First-principles data

* V3WCN2 (Imm2): MS1 calculated band gap 0.00 eV
* La2PdCdSb2O2 (P-4m2), on the lattice of La2PdZnSb2O2: HSE06 calculated band gap 0.00 eV
* O4 Ti1 Zn2 (P4_322), +0.75% (001) biaxial strain: HSE06 calculated band gap 4.25 eV; vs experimental value: unstrained O4 Ti1 Zn2 (cubic inverse spinel, Fd-3m): optical gap = 3.56 eV (direct Tauc plot, phase assigned within multiphase powder, diffuse reflectance Tauc plot)
* Nb5 Sn2 V1 (P-4m2), +1.6% (100) biaxial strain: TASK calculated band gap 0.00 eV
* Al3 Cu2 (P-3m1): HSE06 calculated band gap 0.00 eV
* Ba1 In2 O4 (R-3m): mTASK calculated band gap 2.53 eV; vs experimental value: Ba1 In2 O4 (monoclinic, P21/c): band gap = 2.8 eV (powder, diffuse reflectance)
* Mn1 Rh2 Ta1 (P4/mmm): LDA calculated band gap 0.00 eV
* VCd3 (Pm-3m): r2SCAN calculated band gap 0.00 eV